Calculated properties

r²SCAN+rVV10 gives lizardite-1T (Mg3Si2O5(OH)4) a net moment of 0.00 μB/atom.
r2SCAN meta-GGA predicts that Hf4Co4Ge7 in I4/mmm, tetragonal has an elongation of the equilibrium shape of 1, a flatness of the equilibrium shape of 1.01, a share of the equilibrium shape on its main form of face of 28.1 %, a mean surface energy of the equilibrium shape of 1.76 J/m², a formation energy of a 5 nm particle of -0.289 eV per atom and a sphericity of the equilibrium shape of 0.97.
r2SCAN meta-GGA predicts that YPaRh2 in P2_1/m, monoclinic has a bulk modulus of 115 GPa.
HSE06 hybrid DFT gives dipotassium tetrabromopalladate (K2PdBr4) in P4/mmm, tetragonal a calculated band gap of 2.49 eV. In the lab, it shows an optical gap of 1.82 eV (single crystal, 8 K, optical absorption).
r2SCAN meta-GGA predicts that Sr23Ca8MoO32 in P4/mmm, tetragonal has a net moment of 0.00 μB/atom.
r²SCAN+DMFT at 600 K with a fixed double counting, paramagnetic predicts that SmFe2Co2B in Cmm2, orthorhombic (double counting: fixed, kelvin: 600) (remark: 4f levels left out; 4f moments left out) has a paramagnet's gap by DMFT of 0.0 eV, a paramagnet's largest lasting local moment along one axis by DMFT of 2.00 μB and a largest instantaneous local moment along one axis by DMFT of 2.45 μB.
HSE06 hybrid DFT predicts that In3GaO6 in Ia-3, cubic has a calculated least direct gap of 2.83 eV.
r2SCAN meta-GGA gives filled skutterudite SrRu4Sb12 a shear modulus of 52 GPa and a Young's modulus of 133 GPa.
r2SCAN meta-GGA gives Hf36RuSn18P17 in P-3m1, trigonal (ISPIN = 1) a density of 10.28 g/cm³, a cohesive energy of 5.73 eV/atom and a states at Fermi level of 0.588 per eV per atom.
a search for surface states (r²SCAN) predicts that Be2GeSiN4 in Pc, monoclinic (remark: may differ on a face or cut of like energy) has a calculated part of the gap that surface states fill of 2.25 eV, a calculated reach of filled surface states into the gap of 0.28 eV and a calculated reach of empty surface states into the gap of 1.97 eV.
r²SCAN+rVV10 predicts that Tl2Mg2S5 in P-3m1, trigonal has an exfoliation energy of 17.3 meV/Å² and an exfoliation energy without the dispersion term of 3.47 meV/Å².
r2SCAN meta-GGA gives half-Heusler TiRhSn a largest atomic moment of 0.66 μB, a magnetisation of 0.20 T, a size of the spin polarisation at Fermi level of 84 % and a lead of parallel spins over the best other order of 32 meV per magnetic atom.
DFT (PBEsol) predicts that rhombohedral silver antimony ditelluride has a bulk modulus of 61 GPa. Experimentally, AgSbTe2 (Fm-3m) has a bulk modulus of 45 GPa.
r2SCAN meta-GGA gives Zr2ZnN in Cmcm, orthorhombic an elongation of the equilibrium shape of 1.05, a flatness of the equilibrium shape of 1.08, a share of the equilibrium shape on its main form of face of 33 %, a mean surface energy of the equilibrium shape of 1.766 J/m², a formation energy of a 5 nm particle of -0.926 eV per atom and a sphericity of the equilibrium shape of 0.92.
r²SCAN+rVV10 predicts that the (02-21) surface of Pd3Te8 in R-3 has a work function of 4.83 eV.
HSE06 hybrid DFT gives Na3WN3 in Cc, monoclinic a volume of 15.3 Å³/atom. As measured, it has a volume of 15.37 Å³/atom (293 K, diffraction).
r2SCAN meta-GGA gives the (110) facet of La4CoSn8 in Pmm2, orthorhombic a surface energy of 0.81 J/m2.
r2SCAN meta-GGA gives the (101) facet of Gd2AgIn3 in Pmm2, orthorhombic a surface energy of 1.00 J/m2.
r2SCAN meta-GGA gives Sc8Al24(CN)N31 in P1, triclinic (ISPIN = 1) a volume of 11.3 Å³/atom.
r²SCAN+rVV10 gives HgBiP in P3m1, trigonal a shear modulus of 15 GPa and a Young's modulus of 39 GPa.
r2SCAN meta-GGA predicts that Ti6In2N in P4/mmm has a volume of 16.4 Å³/atom.
HSE06 hybrid DFT gives potassium tetrasilicate (K2Si4O9) in P-1, triclinic a volume of 16.4 Å³/atom. Experiment gives K2Si4O9 (P63/m) a volume of 12.00 Å³/atom (diffraction).
DD-RSH-CAM with spin-orbit coupling gives HfO2 in Pca21 a calculated band gap of 7.09 eV. In the lab, HfO2 (phase not stated) shows a band gap of 5.5 eV (approximate).
HSE06 hybrid DFT predicts that SrCaMgWO6 in Pc has a calculated least direct gap of 4.79 eV.
optB86b-vdW predicts that NdTe2Se in Cmcm, orthorhombic has an exfoliation energy of 26.1 meV/Å².
HSE06 hybrid DFT gives BiTiO3Br in C2/m a calculated least direct gap of 3.64 eV, a density of 5.91 g/cm³ and an energy above competing phases of 27 meV/atom.
r2SCAN meta-GGA gives Y15C19 in P4/mnc, tetragonal an energy of formation of -0.47 eV/atom.
r2SCAN meta-GGA predicts that the (201) surface of FeNi5Al2 in Pbam has a surface energy of 2.08 J/m2.
r2SCAN meta-GGA gives the (10-17) facet of KZrS2 in R-3m, rhombohedral a work function of 1.99 eV.
r2SCAN meta-GGA predicts that Ba2Cu5Si4 in C2/m has a net moment of 0.00 μB/atom.
r2SCAN meta-GGA gives Ag3AsSe4 in Pmn2_1, orthorhombic a shear modulus of 11 GPa and a Young's modulus of 30 GPa.
r2SCAN meta-GGA predicts that Li6Nb2O7 in P-1 has an energy of formation of -2.44 eV/atom.